{"compound": "cubic perovskite PbSnO3", "space_group": "Pm-3m", "method": "DFT (PBEsol)", "computed VBM–CBM gap [eV]": 1.48, "lab value": "PbSnO3 (Fd-3m): band gap = 2.8 eV (powder, UV-vis diffuse reflectance)"}
{"compound": "ordered W0.2Mo0.8S2", "space_group": "Cm", "method": "PET-OMat-S+D3(BJ) (machine-learned potential)", "bulk modulus [GPa]": 58}